Computed values

## orthorhombic lead monoxide, +3.6% biaxial strain in the (100) plane, other dimensions held
DD-RSH-CAM results
calculated band gap: 3.4 eV
experimental value: unstrained PbO (massicot (β), Pbcm): band gap = 2.8 eV (approximate value)

## ScNi4Li (F-43m)
DFT (PBEsol) results
density of states within about 0.2 eV of the Fermi level: 0.896 states/eV per atom

## indium(III) antimonide (InSb) (P-6m2)
TPSS results
energy of formation: 0.1 eV per atom
experimental value: InSb (F-43m): formation enthalpy = -34.1 kJ/mol (298 K, tin solution calorimetry)

## FePtF₆ (R-3)
SevenNet-l3i5 (machine-learned potential) results
volume: 13 Å³ per atom

## HfPt₂Se₃Te₃ (Cm)
r2SCAN+rVV10 results
remark: doubtful: it includes the strain energy of another functional's geometry
energy of formation: -0.6 eV per atom

## InAl₃SbAs₃ (Pmm2)
r2SCAN meta-GGA results
longitudinal speed of sound in a polycrystal: 5.132 km/s
transverse speed of sound in a polycrystal: 2.908 km/s
elastic Debye temperature: 325.9 K

## TiIrCuIn (F-43m)
WC results
density of states within about 0.2 eV of the Fermi level: 0.843 states/eV per atom
mean Fermi velocity: 2.902 10⁵ m/s

## Re₅Ag₃ (Cmm2), on the lattice of Nb5Ag3
vdW-DF2 results
density of states within about 0.2 eV of the Fermi level: 1.027 states/eV per atom

## Sr₂Mg₂ZnGa₃Si₄ (Cm)
HSE06 hybrid DFT results
energy of formation: -0.2 eV per atom

## SrCuS₂ (P4/mmm)
DFT (PBEsol) results
density of states within about 0.2 eV of the Fermi level: 0.283 states/eV per atom
mean Fermi velocity: 6.762 10⁵ m/s

## MnFePtNi₅ (Amm2)
SCAN+rVV10 results
density of states within about 0.2 eV of the Fermi level: 0.425 states/eV per atom
spin polarisation near the Fermi level: -32.46 %
largest spin moment on one atom: 3.683 μB

## Cd4ZnGaN2 (P-6m2)
HSE06 hybrid DFT results
remark: without LO-TO splitting
top optical phonon: 358 cm⁻¹

## KNiRhCl₆ (P-31c)
PBEsol+SOC results
net moment: 0.2 μB per atom

## Ti2Ag3 (Cmcm)
r2SCAN meta-GGA results
volume: 17 Å³ per atom

## Ge₆Si₃C (R3m), +2.4% biaxial strain in the (0001) plane
PET-MAD-S 1.6 (machine-learned potential) results
volume: 21 Å³ per atom

## BaSrScNbO6 (R3)
HSE06 hybrid DFT results
mean electron mass: 0.66 electron masses

## scheelite SrWO4 (I41/a), -1.5% uniaxial strain along [110]
AK13 results
remark: doubtful
mean electron mass: 4.22 electron masses

## 2H-copper(I) aluminate
DD-r2SCANH results
calculated smallest direct gap: 4.293 eV

## Sr₂SiCN₄ (C2/m)
MACE-MPA-0 (machine-learned potential) results
energy of formation: -0.7 eV per atom

## chalcopyrite-type zinc silicon phosphide, +1.6% biaxial strain in the (001) plane
PET-OMat-S+D3(BJ) (machine-learned potential) results
volume: 19 Å³ per atom

## CsYbSe₂ (P6₃/mmc)
mTASK results
remark: 4f levels left out
calculated smallest direct gap: 4.544 eV

## ScHfAs (P4/nmm)
DFT (PBEsol) results
calculated band gap: 0.0 eV

## Mg3WN4 (I-42m)
DFT (PBEsol) results
volume: 13 Å³ per atom

## Mg₂TiHg (P4/mmm)
MACE-MPA-0 (machine-learned potential) results
energy of formation: 0.0 eV per atom

## Co5GaAl4 (P4/mmm)
PET-OMat-S (machine-learned potential) results
energy of formation: -0.5 eV per atom

## Ag₂SiSe₂S (Cmc2₁)
DFT (PBEsol) results
calculated band gap: 0.6 eV

## alpha-tantalum hemicarbide (P-3m1)
HSE06 hybrid DFT results
volume: 14 Å³ per atom
experimental value: volume = 13.77 Å³/atom (293 K, diffraction)

## Mg₂Sc₂O₅ (P6₃/mmc)
rigid-ion Morse (force field) results
elastic constant C44: 45.76 GPa
Poisson's ratio (Hill average): 0.365
longitudinal speed of sound in a polycrystal: 8.171 km/s
transverse speed of sound in a polycrystal: 3.762 km/s
elastic Debye temperature: 542.8 K

## Cr₄Cu₂CN (Pmm2), +1.5% uniaxial strain along [001]
PET-OMat-S (machine-learned potential) results
energy relative to the unstrained cell: 1.306 meV/atom
uniaxial stress, positive in tension: 2.588 GPa

## ordered Ge₁.₅Si₁.₅C₂ (Imm2), +1.5% shear strain between [010] and [100]
DFT (PBEsol) results
reflectance at 589 nm: 18.99 %
refractive index at 589 nm: 2.405
extinction coefficient at 589 nm: 0.530
refractive index at 193 nm: 2.393
extinction coefficient at 193 nm: 2.802

## Ba₂PtCu (Amm2)
DFT (PBEsol) results
lowest optical phonon at the zone centre (negative if imaginary): 67.46 cm⁻¹

## Ba₃ZnSe₄ (R-3c)
MS-B86bl results
median energy of the optical transitions: 5.811 eV